Calculated properties

1. Li2TeCl6 [P-31m], sheet, 1 layer: HSE06+D3 calculated minimum vertical band gap 3.925 eV, hole conductivity effective mass (directional harmonic mean) 3.316 m₀
2. carbon nitride imide (HC₂N₃), (110) face, d_slab = 11.6 Å: HSE12s calculated minimum vertical band gap 4.946 eV
3. cubic Cs₃CoH₆ [Fm-3m, #225]: HSE06 calculated minimum vertical band gap 4.112 eV
4. germanium ditelluride (GeTe₂), (001)-oriented film, ~12 Å thick, outermost Te replaced by Se: LDA calculated minimum vertical band gap 0.283 eV
5. platinum silicide (PtSi), (101)-oriented film, ~8 Å thick, outermost Pt replaced by Ni: HSE06 (remark: doubtful) calculated minimum vertical band gap 0.385 eV
6. Cs3RbK2Sb2 [P3m1], (11-20) surface, 6.1 Å film: PBEsol calculated minimum vertical band gap 0.187 eV
7. orthorhombic barium trisulfide (BaS₃) [Aea2, #41]: HSE06 calculated minimum vertical band gap 2.192 eV; vs experimental value: BaS3 (P-421m): optical gap = 2.6 eV (give or take 0.1, at room temperature, from a Tauc plot of transmittance, on a polycrystalline film)
8. YAuO [P4/nmm], (100) surface, 9.5 Å film: r²SCAN+rVV10 calculated minimum vertical band gap 0.435 eV
9. Hf2N2Se [P63/mmc], (11-20) surface, 3.6 Å film: PBEsol calculated minimum vertical band gap 1.001 eV
10. InGa4AsSb4 [Cm], (010) surface, 8.6 Å film: PBEsol calculated minimum vertical band gap 0.838 eV
11. Bi2InO4F [C2/m], (010) surface, 6.8 Å film: HSE06 calculated minimum vertical band gap 3.487 eV
12. rhombohedral MoSSe [R3m, #160], two-dimensional (2D) nanosheet, 2-layer: HISS calculated minimum vertical band gap 2.147 eV, hole conductivity effective mass (directional harmonic mean) 0.948 m₀
13. hexagonal cesium bromide (CsBr) [P6₃/mmc, #194]: MS2 calculated minimum vertical band gap 4.595 eV; vs experimental value: CsBr (Pm-3m): band gap = 7.3 eV
14. monoclinic SrTlO₂Br [P2₁/m, #11]: HSE03 calculated minimum vertical band gap 3.490 eV
15. silver aluminum telluride (AgAlTe₂), (010)-oriented film, ~9 Å slab cut parallel to {110} of the cubic parent structure, with S occupying the outermost Te sites: PBEsol calculated minimum vertical band gap 1.498 eV
16. ilmenite-type ZnSiO3 [R-3], (11-20) surface, 4.8 Å film: HISS calculated minimum vertical band gap 5.566 eV